First-principles data

Cd5Cu4Mn (P4/mmm) by rSCAN → total magnetic moment per atom 0.40 Bohr magnetons per atom
Mn2Na3SbO6 (C2/m) by PBEsol → total magnetic moment per atom 0.00 Bohr magnetons per atom
CoFeB2 (Pmc21) by AM05 → total magnetic moment per atom 0.25 Bohr magnetons per atom
cubic perovskite VCaO3 by LDA (VWN) → total magnetic moment per atom 0.04 Bohr magnetons per atom
CrPdTe4 (P2/m) by r²SCAN+rVV10 → total magnetic moment per atom 0.46 Bohr magnetons per atom
GdMn2Si2 (I4/mmm), -0.8% biaxial strain in the (001) plane by r2SCAN → total magnetic moment per atom 2.37 Bohr magnetons per atom [measured: unstrained GdMn2Si2 (tetragonal ThCr2Si2-type, I4/mmm): saturation moment per atom = 0.9 μB (5 K, vibrating sample magnetometry)]
Co2Fe3 (I4/mmm) by r²SCAN+rVV10 → total magnetic moment per atom 2.35 Bohr magnetons per atom
RhIrCr2Hf4 (P4/mmm) by WC → total magnetic moment per atom 0.20 Bohr magnetons per atom
CuAs2O6 (P-1), uniaxial strain ε = -0.8% along [010] by HSE06+D3 → total magnetic moment per atom 0.11 Bohr magnetons per atom
SnMn3 (Fm-3m) by LDA (remark: not the ground state) → total magnetic moment per atom 2.54 Bohr magnetons per atom
MnK2CsSe4 (I-42m), all spins aligned parallel by r2SCAN → total magnetic moment per atom 0.25 Bohr magnetons per atom
DyCsO2 (R-3m), keeping the RbDyO2 lattice by PBEsol+SOC → total magnetic moment per atom 1.23 Bohr magnetons per atom